First-principles data

wurtzite indium mononitride; r²SCANh; lattice constant a 3.537 Å; lattice constant c 5.700 Å [lab value: a = 3.54 Å (wurtzite, 298 K)]
Ag (Fm-3m); SCAN; lattice constant a 4.085 Å [lab value: a = 4.08 Å (cubic, 300 K)]
Ni₂VGa (Fm3̄m, No. 225); r²SCAN; lattice constant a 5.740 Å [lab value: a = 5.806 Å (diffraction)]
Na2B8O13 (P21/c); r²SCAN; lattice constant a 8.364 Å; lattice constant b 17.773 Å; lattice constant c 6.496 Å; cell angle β 97.14 degrees
beta-NaFeO2-type lithium gallium disulfide; AM05; lattice constant a 6.536 Å; lattice constant b 7.889 Å; lattice constant c 6.245 Å [lab value: a = 6.519, b = 7.872, c = 6.238 Å (diffraction, on the paper's own axes)]
fluorite-type lanthanum dihydride (Fm3̄m, No. 225); optB86b-vdW; lattice constant a 5.629 Å [lab value: a = 5.666 Å (fluorite, 298 K)]
CsGdZnTe₃ (Cmcm, No. 63); LAK; lattice constant a 4.529 Å; lattice constant b 17.142 Å; lattice constant c 11.983 Å [lab value: a = 4.416, b = 16.715, c = 11.699 Å (153 K, X-ray diffraction, on the paper's own axes)]
Heusler Co₂MnSi (Fm3̄m, No. 225); PBE0; lattice constant a 5.594 Å [lab value: a = 5.654 Å (L2_1 Heusler)]